| compound | space group | system | theory | remark | result | experiment |
|---|---|---|---|---|---|---|
| PtWTiSi₃ | #38 | - | r²SCAN | - | formation energy -0.29 eV/atom | - |
| palmierite-type Nb₂Ba₃O₈ | #166 | at 3 GPa | M08-SO | - | calculated band gap 8.30 eV | - |
| Cd₂PbK₂Te₄ | #12 | - | PBEsol | - | volume 34.2 Å³/atom | - |
| Y₄BSeS₂ | #74 | Imma configuration, 62% heteroatomic pairs | PBEsol | - | formation energy -1.62 eV/atom | - |
| Pd5Cu4 | I4/mmm | -1% biaxial strain in the (100) plane | HSE06 | - | calculated band gap 0.00 eV | - |
| W₃TaS₄Se₄ | #44 | (010)-plane biaxial strain: -2.4% | r2SCAN+D3(BJ)+SOC | - | density of states within about 0.4 eV of the Fermi level 0.284 states/eV per atom | - |
| ZnIr₃La₄ | #25 | +1.5% [100] uniaxial strain | SG4 | - | density of states within about 0.2 eV of the Fermi level 0.649 states/eV per atom; energy relative to the unstrained cell 0.979 meV/atom; uniaxial stress, positive in tension 0.839 GPa | - |
| Cu₃Ag₂Ru | #156 | (0001)-plane biaxial strain: -1.2% | PBEsol | doubtful | net magnetic moment 0.06 μB/atom | - |
| Co₃WSi₅ | #119 | - | HISS+SOC | - | density of states within about 0.2 eV of the Fermi level 0.189 states/eV per atom | - |
| MoZr₂Ge₂ | #127 | - | PET-OMAD-S (machine-learned potential) | - | formation energy -0.76 eV/atom | - |
| Ca2Ag2ZnNi7 | Pm | - | MACE-MPA-0 (machine-learned potential) | without LO-TO splitting | highest zone-center phonon frequency 250 cm-1 | - |
| CrLiKO₄ | #82 | (001)-plane biaxial strain: -1% | HSE06 | - | calculated band gap 4.61 eV | - |
| SrPdP2O6 | R3 | - | HSE06 | doubtful: it includes the strain energy of another functional's geometry | formation energy -2.02 eV/atom | - |
| C₄H₁₀N₄Se₂ | #2 | at 4 GPa | rVV10 | - | volume 8.9 Å³/atom | - |
| MgHgSe2 | R3m | - | r2SCAN-L | - | hole mass (harmonic mean over directions) 0.197 m_e | - |
| In6AlGaPtO8 | F-43m | - | r²SCAN | - | calculated smallest direct gap 1.225 eV | - |
| Pt₁₀GaTiP₂ | #139 | - | PET-MAD-S 1.6 (machine-learned potential) | - | elastic constant C44 53.42 GPa; Poisson's ratio (Hill average) 0.356; longitudinal speed of sound in a polycrystal 4.136 km/s; transverse speed of sound in a polycrystal 1.954 km/s; elastic Debye temperature 264.3 K | - |
| CClN | #107 | - | rVV10 | - | volume 22.5 Å³/atom | CClN (Pmmn): volume = 21.63 Å³/atom (diffraction) |
| GaPt₄Fe₃ | #47 | - | PET-OMat-S (machine-learned potential) | - | bulk modulus 194 GPa | - |
| In₂CuLiSe₂S₂ | #5 | - | r2SCAN-L | - | volume 23.7 Å³/atom | - |
| moganite (SiO2) | C2/c | +1.6% biaxial strain in the (010) plane, other dimensions held | non-SCC DFTB (tight binding) | - | energy relative to the unstrained cell 1.310 meV/atom; mean in-plane stress, positive in tension 1.045 GPa | - |
| InAlZr₄ | #8 | - | HSE06 | - | density of states within about 0.4 eV of the Fermi level 0.733 states/eV per atom | - |
| C₄H₁₀ | #14 | - | PBEsol | - | mean electron effective mass 2.13 m_e | - |
| MgHg3S4 | R3m | - | M06-SX | - | calculated band gap 1.10 eV | - |
| Hf₃MgC | #221 | - | PBEsol | doubtful: two programs disagree under PBEsol | volume 18.2 Å³/atom | - |
| NiAs-type MgS | - | - | HISS | - | calculated smallest direct gap 5.438 eV | - |
| SnZnAl₂N₄ | #6 | cell parameters taken from Sc₂ZnSnN₄ | PET-OMAD-S (machine-learned potential) | - | bulk modulus 84 GPa | - |
| SnInFe₁₀ | #12 | - | mBEEF | - | net magnetic moment 2.17 μB/atom | - |
| Ag2CdSiO4 | I-4 | - | HSE06 | - | calculated smallest direct gap 2.192 eV | - |
| Ni2AgSn | Amm2 | - | r²SCAN | - | density of states within about 0.2 eV of the Fermi level 0.634 states/eV per atom | - |
| AgNb₃ | #129 | - | HSE06 | - | density of states within about 0.2 eV of the Fermi level 0.665 states/eV per atom | - |
| Ti₆O | #163 | (101̄0)-plane biaxial strain: +3.6% | SevenNet-0 (machine-learned potential) | - | energy relative to the unstrained cell 18.61 meV/atom; mean in-plane stress, positive in tension 5.498 GPa | - |